Simulation summary

When ScMg<sub>4</sub>Ca (No. 216) is calculated with MACE-MPA-0 (machine-learned potential), the lowest optical phonon at the zone centre (negative if imaginary) is 92.92 cm⁻¹.
We ran PBE on Pd<sub>9</sub>Rh<sub>3</sub>V<sub>2</sub>Ta<sub>2</sub> (No. 187) and found that its formation energy is -0.39 eV per atom.
We ran MACE-MPA-0 (machine-learned potential) on TiHfPbSrO<sub>6</sub> (No. 47) and found that its formation energy is -2.98 eV per atom.
We ran PET-OMAD-S (machine-learned potential) on titanium(III) phosphate (No. 63) (+1% biaxial strain in the (010) plane, other dimensions held) and found that its energy relative to the unstrained cell is 2.003 meV/atom and its mean in-plane stress, positive in tension is 2.984 GPa.
When Be<sub>3</sub>HgS<sub>4</sub> (No. 156) is calculated with PBE, the elastic Debye temperature is 407.5 K.
We ran rigid-ion Morse (force field) on ordered Sn<sub>0.5</sub>Si<sub>0.5</sub>O<sub>2</sub> (No. 3) (+3% uniaxial strain along [100]) and found that its volume is 14.9 Å³ per atom.
When boron arsenide (No. 187) is calculated with rev-vdW-DF2, the shear modulus (Hill average) is 39.35 GPa, the Young's modulus (Hill average) is 97.01 GPa, the elastic constant C11 is 337.6 GPa, the elastic constant C12 is 96.36 GPa and the elastic constant C13 is -0.34 GPa. As measured, BAs (cubic, F-43m) has a shear modulus of 128 GPa and a Young's modulus of 388 GPa (single crystal).
We ran PBE on Co<sub>3</sub>Fe<sub>4</sub>Mn (No. 6) (-0.5% uniaxial strain along [001]) and found that its density of states within about 0.2 eV of the Fermi level is 0.867 states/eV per atom, its spin polarisation near the Fermi level is 3.34 % and its largest spin moment on one atom is 2.585 μB.
When lanthanum disilicate (No. 11) (+1.5% biaxial strain in the (001) plane, other dimensions held) is calculated with PBEsol (remark: without LO-TO splitting), the highest zone-center phonon frequency is 981 cm⁻¹.
When tetragonal hafnia is calculated with LDA, the volume is 10.5 Å³ per atom. Experimentally, HfO2 (P21/c) has a volume of 11.53 Å³/atom (diffraction).
We ran PBE+D3(BJ) on InGaPSb (R3m) (+2.25% uniaxial strain along [0001], other dimensions held) and found that its density of states within about 0.2 eV of the Fermi level is 0.167 states/eV per atom and its mean Fermi velocity is 3.852 10⁵ m/s.
We ran PET-OMAD-S+D3(BJ) (machine-learned potential) on ZrPbN<sub>2</sub> (No. 156) (at 6 GPa) and found that its volume is 17.1 Å³ per atom.